First-principles data

CuPt-ordered In2PAs [R3m], neutral As-on-P antisite, 28-atom cell, from the pure elements by PET-OMat-S+D3(BJ) (machine-learned potential) → defect formation energy 0.0 eV
In2AlP2As [Cm], (010) surface, 6.2 Å film by r²SCAN → ionization energy 5.5 eV
MnP-type PtGe [Pnma] by PBEsol → density of states within about 0.2 eV of the Fermi level 0.245 states/eV per atom
HfZrSiGeO8 [I-4m2, no. 119] by PBE (remark: doubtful: it includes the strain energy of another functional's geometry) → energy of mixing from HfZrSi2O8 and HfZrGe2O8 in the I-4m2 structure 6.164 meV/atom
In2SeS [P-3m1, no. 164] by r²SCAN (remark: doubtful: it includes the strain energy of another functional's geometry) → energy of formation -0.7 eV/atom
tetradymite-type Sb2SeTe2 [R-3m, no. 166], two-dimensional structure, 2 layers by LDA → ionization energy 5.0 eV
Sr2TiSnO6 [I4/m], (100) surface, 11.2 Å film by PBEsol → mean distance to the nearest neighbour 2.046 Å, distance between the film's outermost nuclei 10.62 Å, shortest distance between two atoms 1.756 Å
perovskite BaZrS3, (001) slab, 13.9 Å film by PBE (remark: doubtful: it includes the strain energy of another functional's geometry) → surface energy 0.5 J/m2
Y2SiGeO7 [Cm, no. 8] by PBEsol → bulk modulus 134 GPa
In2Sc4AlN7 [Imm2, no. 44] by PET-OMat-S (machine-learned potential) → volume 12 Å³/atom
Nb2W2Se7Te [Cm, no. 8] by LDA (remark: doubtful) → density of states within about 0.4 eV of the Fermi level 0.470 states/eV per atom
CdZn4Se5 [R3m, no. 160], (11-20) slab, 6.1 Å film by PBEsol → electron affinity 3.9 eV
InCu3O2 [R-3m, no. 166], (0001) slab, 6.5 Å film by PBEsol → electron affinity 3.9 eV
Ca2PbO4 [Pbam] by MS2 → calculated band gap 1.7 eV; vs experimental value: band gap 2.94 eV (orthorhombic, powder)
TiSiC2 [P63mc] by PBEsol → elastic constant C13 128.9 GPa, elastic constant C33 246.0 GPa, elastic constant C44 53.94 GPa
HfTiS4 [P2/m, no. 10], two-dimensional structure, 2 layers by PBE+D3(BJ) → electron affinity 5.7 eV
Ba2TiNbS6 [P-3m1], (10-10) surface, 17.5 Å film by PBEsol → work function 3.7 eV
Hf2ZrGeSi2N8 [C2, no. 5] by AM05 (remark: doubtful) → hole mass (harmonic mean over directions) 1.370 m_e
Ge2N2O [Cmc2_1, no. 36], neutral point defect O_i, 30-atom cell by PBE → calculated widest gap near the Fermi level 2.043 eV, calculated gap between filled and empty levels 2.043 eV
Pt3NiSi4 [P2_1/m, no. 11] by SevenNet-0 (machine-learned potential) (remark: without LO-TO splitting) → top optical phonon 366 cm-1
HfSnS2Se2 [C2, no. 5] by PBE0 → calculated band gap 2.7 eV
CoCdSb4 [P21/c] by SevenNet-l3i5 (machine-learned potential) → energy of formation -0.1 eV/atom
TaNb3N4 [P-6m2, no. 187], point defect S_N (next to 6 Nb), 1 in 16 by PBEsol → lattice constant a 2.957 Å, lattice constant c 11.55 Å, mean distance from the doped site to its 6 nearest neighbours 2.326 Å, change in volume per atom 2.643 %
Ga3AlO6 [Cm, no. 8] by SevenNet-0 (machine-learned potential) → volume 11 Å³/atom